Ga2AlAs2Sb in Pmn21 was studied in DFT-PBEsol, where its formation energy equals -0.3 eV/atom.
Within DFT-r2SCAN, a sheet of Mo2S3Se (remark: doubtful) is found to have an ionization potential of 6.1 eV.
Within DFT-PBEsol, N substituting for O (site 3 of 3) in MgSiO3 in C2/m (1 in 18) (remark: doubtful) is found to have a largest spin moment on one atom of 0.532 μB.
monoclinic Al3 In1 O8 Zn2 in Cm was studied in HSE06@PBE, where its computed band gap equals 3.9 eV.
Cd2Hg2SeTe3 in R3m was studied in Stillinger-Weber (force field) (remark: without LO-TO splitting), where its highest zone-center phonon equals 219 cm-1.
The (10-10) surface of InGaS3 in R32 (5.5 Å film) was studied in HSE06@PBE, where its ionization potential equals 7.1 eV.
Within PET-MAD-S 1.6 (machine-learned potential), the (100) surface plane of orthorhombic tin in Imma (8.6 Å thick film) is found to have a surface energy of 0.4 J/m2. In the lab, Sn (I41/amd) shows a mean surface energy of 0.685 J/m² (at the melting point).
A sheet of Mo2SSe2Te in P21/m (2 layers) was studied in r2SCAN+D3(BJ), where its ionization potential equals 5.5 eV.
cubic tungsten in Im-3m was studied in DFT-PBE, where its density of states within about 0.4 eV of the Fermi level equals 0.486 states/eV per atom, its shear modulus (Hill average) equals 154.8 GPa, its Young's modulus (Hill average) equals 396.9 GPa, its elastic constant C11 equals 522.6 GPa, its elastic constant C12 equals 194.5 GPa and its elastic constant C44 equals 148.9 GPa. Measurements on it find a shear modulus of 148 GPa (drawn), a Young's modulus of 406 GPa, a C11 of 502 GPa (single crystal, 298 K), a C12 of 205 GPa (bcc) and a C44 of 157 GPa (bcc, single crystal).
Within DFT-PBEsol, a nanosheet of Br4 Co1 Cr3 S4 is found to have a largest spin moment on one atom of 2.876 μB.
wurtzite aluminum arsenide in P63mc was studied in DFT-r2SCAN, where its lattice constant a equals 4.005 Å, its lattice constant c equals 6.586 Å, its density equals 3.700 g/cm³, its mean distance to the nearest neighbour equals 2.456 Å and its shortest distance between two atoms equals 2.456 Å. Measurements on AlAs (F-43m) find a density of 3.73 g/cm³ (300 K).
The (10-10) surface of wurtzite CdS in P63mc (7.2 Å film) was studied in PBE0@PBE, where its electron affinity equals 3.7 eV. In the lab, CdS (P63mc) shows an electron affinity of 4.5 eV (n-type).
Within DFT-PBEsol, the (100) surface plane of C54 titanium disilicide in Fddd (4.8 Å thick film) is found to have a surface energy of 2.2 J/m2.
The (110) surface plane of cubic Co1 Mo1 Ta2 in Fm-3m (8.8 Å thick film) was studied in DFT-PBEsol, where its surface energy equals 2.7 J/m2.
The (010) surface plane of monoclinic Ge3 S1 Se1 Te1 in Cm (6.0 Å thick film) was studied in DFT-PBE, where its ionization potential equals 5.0 eV.
trigonal Ge2 In1 S5 Sb1 in P3m1 was studied in rVV10, where its lattice constant a equals 3.910 Å, its lattice constant c equals 15.42 Å, its density equals 4.410 g/cm³, its mean distance to the nearest neighbour equals 2.689 Å and its mean spacing of the layers equals 15.42 Å.
The (10-10) surface plane of wurtzite zinc telluride in P63mc (3.7 Å thick film) was studied in DFT-PBEsol, where its computed band gap equals 2.2 eV. As measured, ZnTe (P63mc) has a band gap of 2.3 eV (nanostructure, micro-photoluminescence of single nanowires at room temperature).
Within DFT-r2SCAN, the neutral Ca vacancy in monoclinic calcium titanium silicate in C2/c (32-atom cell, μ_i = μ_i(pure element)) (remark: doubtful: it includes the strain energy of another functional's geometry) is found to have a formation energy of 10.6 eV.
orthorhombic silver oxide in Cmme (ε_biaxial = +1.6%, strain plane (110)) was studied in DFT-PBEsol, where its lattice constant a equals 6.431 Å, its lattice constant b equals 6.758 Å and its lattice constant c equals 4.779 Å.
Neutral interstitial As in monoclinic As1 Nb4 P5 Ta2 in Cm (calculated in a cell of 36 atoms) was studied in DFT-r2SCAN, where its largest shift of a host atom equals 1.874 Å.
hexagonal Mo1 N5 W4 in P-6m2 was studied in DFT-r2SCAN, where its lattice constant a equals 2.858 Å and its lattice constant c equals 14.47 Å.
A sheet of In4Se3S in Pm (1 layer) was studied in MACE-MPA-0+D3(BJ) (machine-learned potential), where its formation energy equals -0.5 eV/atom.
rhombohedral Mg1 O2 Zn1 in R3m was studied in optB88-vdW, where its computed widest gap near the Fermi level equals 1.809 eV and its computed gap between filled and empty levels equals 1.809 eV. As measured, Mg1 O2 Zn1 (alloy, P63mc) has a band gap of 4.5 eV (film).
Ge substituting for Al in B2 RuAl in Pm-3m (1 in 16) was studied in rev-vdW-DF2 (remark: doubtful: it includes the strain energy of another functional's geometry), where its substitution energy equals 0.5 eV.
Within PBE0@PBE, the (100) surface of HInO2 in Pmn21 (6.5 Å film) is found to have a computed smallest direct gap of 4.348 eV. When HInO2 (Pmn21) is measured, the optical gap is 3.7 eV (at an unstated temperature, by diffuse reflectance, on a powder).
The (110) surface plane of tetragonal Ge2 Si2 V1 W1 in P4/mmm (4.6 Å thick film) was studied in DFT-PBEsol, where its work function equals 4.5 eV.
Within DFT-PBE, the neutral Be vacancy (site 1 of 3) in monoclinic Be3 Cu1 in C2/m (calculated in a cell of 24 atoms) is found to have a density of states within about 0.4 eV of the Fermi level of 0.179 states/eV per atom.
tetragonal bismuth oxysulfide in I4/mmm was studied in PBE+D3(BJ) (remark: doubtful: it includes the strain energy of another functional's geometry), where its formation energy equals -1.1 eV/atom.
Within DFT-PBEsol, Si-site Bi in tetragonal Rh2 Si2 Th1 in I4/mmm (1 out of 10) is found to have a density of states within about 0.4 eV of the Fermi level of 0.560 states/eV per atom.
Within PBE+D3(BJ), a nanosheet of hexagonal tantalum diselenide in P63/mmc (5-layer stack) is found to have a cleavage energy of 0.6 J/m2.
orthorhombic Nb1 Re1 S8 W2 in Pmm2 was studied in GFN1-xTB (tight binding) (remark: doubtful: it relaxed to a cell whose proportions differ from the given one's by over 8%), where its density of states within about 0.4 eV of the Fermi level equals 0.476 states/eV per atom.
Neutral interstitial Se in rhombohedral Bi1 Na1 Se2 in R3m (calculated in a cell of 32 atoms) was studied in DFT (LDA), where its net spin moment of the cell equals 2 μB and its largest spin moment on one atom equals 0.858 μB.